Q: What does GW (G0W0 from r²SCAN) give for zircon scandium vanadate?
A: The calculated widest DOS gap near the Fermi level EF is 4.707 eV and the calculated E_LUMO − E_HOMO is 4.707 eV.
Measurements on ScVO4 (I41/amd) find an optical gap of 3.49 eV (77 K, lowest band of the luminescence excitation spectrum).

Q: What does HISS give for Al substituting for Sn (site 2 of 4) in a sheet of HfSn4SSe9 (12.5% Al)?
A: The calculated widest DOS gap near the Fermi level EF is 0.841 eV and the calculated E_LUMO − E_HOMO is 0.000 eV.

Q: What does r2SCAN give for Cs2MoCl4I2 (I4/mmm, no. 139)?
A: The calculated widest DOS gap near the Fermi level EF is 0.650 eV and the calculated E_LUMO − E_HOMO is 0.174 eV.

Q: What does HSE06 give for the point defect V_Te^{0} in RbTe (Pbam, no. 55) (32-atom cell)?
A: The calculated widest DOS gap near the Fermi level EF is 1.750 eV and the calculated E_LUMO − E_HOMO is 1.750 eV.

Task: estimate the HSE06 result for the point defect Sb_Sn in K2PbSn2Se4 (C2/m, no. 12) (1 in 12).
Answer: calculated widest DOS gap near the Fermi level EF 0.713 eV and calculated E_LUMO − E_HOMO 0.000 eV

Task: estimate the HSE06 result for YSc3Al2N6 (C2/m, no. 12).
Answer: calculated widest DOS gap near the Fermi level EF 1.415 eV and calculated E_LUMO − E_HOMO 1.415 eV

Task: estimate the HSE03 result for hexagonal perovskite Ba3LaRu2O9 (remark: doubtful: the run may have ended in a false, metastable or unconverged electronic or spin state).
Answer: calculated widest DOS gap near the Fermi level EF 1.280 eV and calculated E_LUMO − E_HOMO 0.000 eV

Q: What does GW (G0W0 from HSE06) give for the point defect V_S^{0} in Cd3ZnSSe3 (Pm, no. 6) (32-atom cell)?
A: The calculated widest DOS gap near the Fermi level EF is 2.408 eV and the calculated E_LUMO − E_HOMO is 2.408 eV.